* Ba4Hf3O10 [I4/mmm]: vdW-DF2 volume 16.4 Å³ per atom
* Rh2Zr3Cd [Fmmm]: GGA-PBEsol volume 20.8 Å³ per atom
* Sc4PSb3 [Cmmm]: r2SCAN meta-GGA volume 23.7 Å³ per atom
* PbCdSn2Te4 [Pmmm]: DFT-LDA volume 29.8 Å³ per atom
* Ni2CuSb [Fm-3m]: MACE-MPA-0 (machine-learned potential) volume 13.3 Å³ per atom
* RuAsP [Pmn21], (001)-plane biaxial strain: +1%: r2SCAN meta-GGA volume 16.0 Å³ per atom
* CaCo2Si2 [I4/mmm], -1.2% biaxial strain in the (001) plane: HSE06 hybrid DFT volume 14.4 Å³ per atom
* NbIr2 [I4/mmm]: GGA-PBEsol volume 15.5 Å³ per atom
* Ga5PAs4 [I-4m2], (001)-plane biaxial strain: -0.8%: GGA-PBEsol volume 21.9 Å³ per atom
* NaPSe2 [R3m]: GGA-PBEsol volume 21.2 Å³ per atom
* CaSiSeO6 [P312]: r2SCAN meta-GGA volume 11.0 Å³ per atom
* FeSi2 [P4/mmm], (001)-plane biaxial strain: -0.8%: SG4 volume 12.0 Å³ per atom [experimental value: unstrained FeSi2 (P4/mmm): volume = 12.88 Å³/atom (diffraction)]
* NaLaOsH6 [F-43m]: PBEsol+D3(BJ) volume 10.2 Å³ per atom
* In4N3As [Pm]: r²SCAN+SOC volume 18.3 Å³ per atom
* LuC8 [P6/mmm]: r²SCAN+rVV10 volume 9.9 Å³ per atom
* CsKSeS [P3m1]: PET-MAD-S 1.6 (machine-learned potential) volume 37.8 Å³ per atom